vdW-DF-C09 predicts that 2H-tungsten disulphide (space group No. 194) has a lowest ω_opt(Γ) (< 0 if imaginary) of 30.96 cm^-1.

MACE-MPA-0+D3(BJ) (machine-learned potential) gives AlIn4N5 (space group No. 12) (+2% biaxial strain parallel to (001)) a cell volume per atom of 12.1 A^3/atom.

DFT-PBEsol predicts that Mg4SSe3 (space group No. 160) has a formation energy from the elements of -1.26 eV atom⁻¹.

DFT-r2SCAN predicts that strontium disilicide (SrSi2) (space group No. 191) has a mean Fermi velocity ⟨vF⟩ of 6.585 10⁵ m/s.

PET-OMat-S (machine-learned potential) predicts that C-type lutetium pyrosilicate (-2.4% strain applied along the [100] axis) has a cell volume per atom of 12.6 A^3/atom. When unstrained Lu2Si2O7 (C2/m) is measured, the volume is 12.51 Å³/atom (293 K, diffraction).

AM05 predicts that LiHNb2O6 (space group R3) has a directional harmonic mean hole mass ⟨1/mh*⟩⁻¹ of 1.797 m₀.

DFT-PBE predicts that barium yttrium tantalate (Ba2YTaO6) (space group No. 225) (+1% strain applied along the [110] axis) has a static dielectric constant ε0 of 64.8. In experiments on unstrained Ba2YTaO6 (Fm-3m), the static permittivity is 37.3 (ceramic, microwave frequency).

PET-OMat-S (machine-learned potential) predicts that CrNbS4 (space group Cmmm) (-0.75% biaxial strain in the (001) plane) has a cell volume per atom of 19.1 A^3/atom.

B3LYP predicts that InScYN3 (space group No. 156) has a calculated Eg of 2.70 eV.

MACE-MPA-0 (machine-learned potential) gives Zn3CuO4 (space group No. 6) a cell volume per atom of 12.3 A^3/atom.

vdW-DF-cx predicts that CuO (space group P42/mmc) (+3% biaxial strain in the (001) plane) has a DOS near EF (about ±0.2 eV) of 0.527 states/eV per atom, a mean Fermi velocity ⟨vF⟩ of 3.155 10⁵ m/s, an energy difference ΔE with respect to the unstrained lattice of 10.26 meV/atom and a ⟨σ∥⟩ (tension positive) of 5.237 GPa.

PBE+U gives Pt4GdGe12 (space group No. 204) a formation energy from the elements of -0.35 eV atom⁻¹.

DFT-PBE gives cadmium(II) oxide (CdO) (space group No. 136) a cell volume per atom of 18.0 A^3/atom. Experimentally, CdO (Fm-3m) has a volume of 12.95 Å³/atom (diffraction).

HSE06@PBE predicts that Ge2SiN4 (space group No. 122) (+1% biaxial strain parallel to (001)) has a calculated Eg of 3.92 eV.

PET-OMat-S (machine-learned potential) predicts that gallium(III) phosphide (GaP) has a cell volume per atom of 20.9 A^3/atom. When GaP (F-43m) is measured, the volume is 20.24 Å³/atom (diffraction).

DFT-PBE predicts that Sn2GeSi (space group No. 8) (-0.8% strain applied along the [100] axis) has a calculated Eg of 0.00 eV.

DFT-PBE gives Hg2SSe (space group No. 115) (+0.5% biaxial strain parallel to (001)) an energy difference ΔE with respect to the unstrained lattice of 0.163 meV/atom and a ⟨σ∥⟩ (tension positive) of 0.179 GPa.

optB88-vdW predicts that SnMgS2 (space group No. 129) (pressurized to 6 GPa) has a directional harmonic mean hole mass ⟨1/mh*⟩⁻¹ of 0.669 m₀.

PET-MAD-S 1.6 (machine-learned potential) predicts that NbTaC2 (space group No. 12) (R-3m configuration) has a cell volume per atom of 11.2 A^3/atom.

HSEsol gives ZnCdSn2O4 (space group No. 123) a calculated Eg of 0.00 eV.

optB88-vdW predicts that NbTa3C4 (space group No. 139) (-1.5% strain applied along the [100] axis) has a DOS near EF (about ±0.2 eV) of 0.315 states/eV per atom.

DFT (LDA) predicts that InNaS2 (space group No. 166) (+1.2% biaxial strain parallel to (0001)) has a cell volume per atom of 20.5 A^3/atom. When unstrained InNaS2 (R-3m) is measured, the volume is 20.76 Å³/atom (diffraction).

MS2 predicts that Ge2ZrSnO6 (space group R3m) (at 9 GPa) has a calculated Eg of 2.72 eV.

DFT-PBEsol gives GaInAl2O6 (space group No. 187) an electron effective mass m* of 0.26 m₀.